L12 ZrRh3, +3.6% (111) biaxial strain / PET-MAD-S 1.6 (machine-learned potential) / average volume per atom: 15.9 Å³ per atom; vs experimental value: unstrained ZrRh3 (Pm-3m): volume = 15.06 Å³/atom (diffraction)